Q: What does DFT-HSE06 give for a sheet of ScCl3?
A: The EA is 3.65 eV.

Task: estimate the revTPSS result for Al3 In1 O6 in R3.
Answer: average electron effective mass 0.34 mₑ

Q: What does DFT-PBEsol give for L10 MnGa in P4/mmm?
A: The a-axis length is 2.687 angstrom, the length of lattice vector c is 3.579 angstrom, the mass density is 8.011 g cm⁻³, the mean distance to the closest neighbouring atom is 2.610 angstrom, the distance from manganese to the closest atom in its first coordination shell is 2.610 angstrom and the longest Mn–neighbour distance in the first coordination sphere is 2.687 angstrom.

Task: estimate the revPBE result for Ta in Fm-3m.
Answer: volume per atom 19.1 A^3/atom
Experiment gives Ta (P-421m) a volume of 18.34 Å³/atom (diffraction).

Task: estimate the DFT-PBEsol result for Cu2SiO4 in Fd-3m.
Answer: theoretical bandgap 0.00 eV

Q: What does DFT-PBEsol give for Cs2Pb2Cl3Br3 in P-4m2?
A: The volume per atom is 38.0 A^3/atom.

Q: What does rev-vdW-DF2 give for Cd3 O8 Sn5 in P4mm?
A: The heat of formation is -1.17 eV/atom.

Q: What does PET-OMAD-S (machine-learned potential) give for Cd3 Hg1 S1 Te3 in Pm (remark: without LO-TO splitting)?
A: The maximum zone-center phonon frequency (no LO-TO splitting) is 258 1/cm.

Q: What does DFT-PBEsol give for Al3 As1 P1 Sb1 in Cm (biaxially strained by +1.5% in the (001) plane)?
A: The longest As–neighbour distance in the first coordination sphere is 2.493 angstrom and the strain along the (001) plane normal is -1.266 %.

Task: estimate the DFT-r2SCAN result for C1 Ge7 in Cm.
Answer: DOS within ~0.2 eV of EF 0.059 states/eV per atom

Q: What does RPBE give for Mn2 O7 P2 in P2₁/c (biaxially strained by -1.6% in the (001) plane) (remark: not the ground state)?
A: The mh* (harmonic average over directions) is 1.697 mₑ and the largest on-site spin moment is 4.563 μB.

Q: What does DFT (LDA) give for B2 N1 P1 in P6̄m2?
A: The bulk modulus B0 is 95 GPa.

Q: What does GFN1-xTB (tight binding) give for CSi3 in P-4m2 (at 6 GPa)?
A: The electronic density of states at the Fermi level N(EF) is 0.109 states/eV per atom.

Q: What does DFT-PBE give for H1 Li4 N1 in I4₁/a (biaxially strained by +2% in the (100) plane, cell otherwise fixed)?
A: The average electron effective mass is 0.49 mₑ.

Q: What does DFT-PBE give for Ge2 Mn1 Mo1 in P2₁ (biaxially strained by -2% in the (001) plane)?
A: The theoretical bandgap is 0.00 eV.

Q: What does PET-OMat-S (machine-learned potential) give for alpha-Sr₂CrO₄?
A: The volume per atom is 13.4 A^3/atom.
Experimentally, Sr2CrO4 (Pna21) has a volume of 14.80 Å³/atom (diffraction).

Task: estimate the PET-OMat-S (machine-learned potential) result for L12 NbCo₃ in Pm3̄m.
Answer: minimum optical phonon frequency ω_min at the Γ point (imaginary modes negative) 177.1 1/cm

Q: What does rigid-ion Morse (force field) give for MgZn3O4 in Amm2?
A: The volume per atom is 12.3 A^3/atom.

Task: estimate the WC result for a sheet of Te2 W1 (uniaxially strained by -3% along a shortest lattice vector).
Answer: average electron effective mass 0.43 mₑ

Q: What does DFT-PBE give for Ga1 In1 O5 Sn1 in P2/m (biaxially strained by -3% in the (001) plane)?
A: The volume per atom is 13.0 A^3/atom.

Q: What does DFT-PBE give for MnFe2Co in Imm2?
A: The volume per atom is 11.4 A^3/atom.

Q: What does PBE+D3(BJ) give for BiIr2NbS8 in Pmn21?
A: The volume per atom is 19.9 A^3/atom.

Task: estimate the DFT-HSE06 result for a sheet of In1 Sb1 Se1 Te2 (in the unit cell of BiSbSeTe₂).
Answer: ionization potential (IP) 5.79 eV

Task: estimate the DFT-PBE result for In1 O7 Sc1 Si2 in C2.
Answer: average electron effective mass 0.53 mₑ